1. ordered In0.5Al0.5As0.875Sb0.125 in Pm, arsenic-site sulfur (S(As)) (site 6 of 7), 1-in-14 replacement: SevenNet-l3i5 (machine-learned potential) substitution energy -0.51 eV
2. wilkmanite (Ni3Se4) in C2/m, Br substituting for Se (4-fold site), 1 in 16: GGA-PBEsol N(E) within ~0.4 eV of EF 0.621 states/eV per atom
3. Al3 As6 Ga2 In1 in Cm: MACE-MPA-0+D3(BJ) (machine-learned potential) volume per atom 23.7 Å³/atom
4. Al4GeO8 in C2/m: vdW-DF-cx effective mass of electrons 0.41 m_0
5. Nb2 W5(001) slab in C2/m, film 5.2 angstroms in thickness: GGA-PBE work function φ 3.42 eV
6. C2 Hf1 N3 Zr4 in Cm, neutral interstitial hydrogen (H(i)), supercell of 30 atoms: GGA-PBEsol N(E) within ~0.4 eV of EF 0.256 states/eV per atom
7. ordered InP0.5As0.5(11-20) slab in R3m, film 6.4 angstroms in thickness: GGA-PBE E_surf 0.54 J/m2
8. ordered Sr0.5Ca0.5TiO3 in I-42m: r²SCAN volume per atom 11.6 Å³/atom
9. MoPt2-type VPt2: LDA (remark: doubtful: it includes the strain energy of another functional's geometry) heat of formation -0.53 eV atom⁻¹; vs experiment: formation enthalpy = -111.6 kJ/mol (direct synthesis calorimetry at 1473 K)
10. Mg6 O12 Se1 Te1 in R-3: MACE-MPA-0 (machine-learned potential) volume per atom 11.0 Å³/atom
11. Al1 Cu1(11-20) slab in P-6m2, film 4.1 angstroms in thickness: GGA-PBEsol N(E) within ~0.2 eV of EF 0.429 states/eV per atom
12. ordered GaAs0.75P0.25 in P-43m: SCAN calculated band gap 0.71 eV; vs experiment: GaAs0.75P0.25 (alloy, F-43m): band gap = 1.72 eV (film, photoluminescence)